Calculated properties

cerium phosphate (P6$_{2}$22, hexagonal) / r²SCAN+rVV10 / shear modulus G 49 GPa / modulus of elasticity 127 GPa; vs experiment: CePO4 (P21/c): shear modulus = 58 GPa (polycrystal), Young's modulus = 150 GPa (polycrystal)
TiAs (P63/mmc) / DFT-r2SCAN / volume 17.3 Å³/atom
CsErO2 (P63/mmc), wavelength: 193, thickness: 1000, diameter: 30, bias: 2, gap: HSE06, bands: semilocal / AMSET (on r²SCAN's bands) / photodiode electron mobility μ$_{n}$ 48.0 cm²/(V s) / μ$_{h}$ (photodiode) 7.9 cm²/(V s)
SrPt$_{2}$As$_{2}$ (P2$_{1}$/c, monoclinic), (10$\bar{1}$) surface / r²SCAN+rVV10 / work function Φ 4.16 eV
Y3RuO6 (R-3) / DFT-r2SCAN (remark: without scattering by spins) / r2SCAN phonon thermal conductivity in the a direction at 300 K from Boltzmann transport theory 8.31 W/m-K / lattice thermal conductivity along the b axis at 300 K (BTE, r2SCAN) 8.31 W/m-K / lattice thermal conductivity along the c axis at 300 K (BTE, r2SCAN) 6.19 W/m-K / mean κ$_{lat}$ at 300 K with no phonon–isotope scattering (r2SCAN phonon BTE) 7.63 W/m-K / phonon thermal conductivity κ$_{ph}$ in the direction where it is highest, from the Boltzmann equation with r2SCAN at 300 K 8.31 W/m-K
In$_{4}$Te (I4/m, tetragonal) / r²SCAN+rVV10 / volume 27.5 Å³/atom
TiSn$_{9}$O$_{20}$ (C2/m, monoclinic) / r²SCAN+rVV10 / volume 11.8 Å³/atom
chalcopyrite-type LiPN$_{2}$ / a model fitted to full electron-phonon transport (PBEsol, on bands fitted to HSE06's) (remark: not converged) / optimal orientation-averaged p-type S²σ from a model fitted to full e-ph matrix elements 31 μW/(cm K²)
MgV$_{2}$O$_{5}$ (Cmcm, orthorhombic) / derived from displacements and Berry phases for the dielectric response (r²SCAN+U) / lowest polar transverse optical phonon frequency ω$_{TO}$ 115 cm⁻¹
Ca2Zr3O8 (C2/m) / DFT-HSE06 / volume 14.3 Å³/atom
Sc$_{2}$TaCo$_{3}$ (Cmmm, orthorhombic) / r²SCAN+rVV10 / largest local moment 1.33 Bohr magnetons / magnetic polarization J 0.28 T / abs(P(E$_{F}$)) 60 % / energetic preference for ferromagnetism over the lowest-lying alternative ordering 69 meV per magnetic atom
Y$_{2}$AuGe (Amm2, orthorhombic) / DFT-r2SCAN / density 7.82 g/cc / decomposition energy (negative if stable) -10 meV per atom / cohesive energy per atom 4.88 eV/atom / total DOS at the Fermi energy 0.31 per eV per atom